We ran SevenNet-0 (machine-learned potential) on Al5 Co6 Ga1 in #65 and found that its mean atomic volume is 11.7 Å³ per atom.
When Cu2 Ga4 V1 Zr1 in #99 is calculated with DFT (PBEsol), the D(E) averaged from about 0.2 eV below to about 0.2 eV above EF is 0.540 states/eV per atom, the G_VRH is 70.52 GPa, the Young's modulus (Voigt–Reuss–Hill average) is 177.8 GPa, the elastic stiffness constant C11 is 206.0 GPa, the elastic stiffness constant C12 is 93.56 GPa and the elastic stiffness constant C13 is 85.43 GPa.
When C2 Cr1 N2 V3 in #187 is calculated with rMGGAC (remark: doubtful: the run may have ended in a false, metastable or unconverged electronic or spin state), the net magnetization is 0.12 Bohr magnetons per atom.
When Co1 Fe10 Pd1 in #12 (+1% uniaxial deformation along [010]) is calculated with DFT (r2SCAN), the D(E) averaged from about 0.4 eV below to about 0.4 eV above EF is 0.539 states/eV per atom, the spin polarization near the Fermi level is -52.51 %, the highest spin magnetic moment among all atomic sites is 3.024 Bohr magnetons, the strain energy is 0.519 meV/atom and the σ_uniaxial (tensile > 0) is 1.217 GPa.
When Cu1 Fe1 Ir6 in #123 (-1.2% uniaxial deformation along [110]) is calculated with DFT (r2SCAN), the mean transverse strain ε_trans is 0.357 %.
When ordered Mg₀.₄Cd₀.₄Zn₀.₂Se in #44 is calculated with hybrid DFT (HSE06), the theoretical energy gap is 2.43 eV.
When 1T-NbTe₂ is calculated with TPSS, the D(E) averaged from about 0.2 eV below to about 0.2 eV above EF is 0.672 states/eV per atom and the Fermi velocity averaged over the Fermi surface is 4.345 10⁵ m/s.
We ran DFT-LDA on Bi1 O2 in #15 and found that its mean atomic volume is 14.0 Å³ per atom. When it is measured, the volume is 13.98 Å³/atom (diffraction).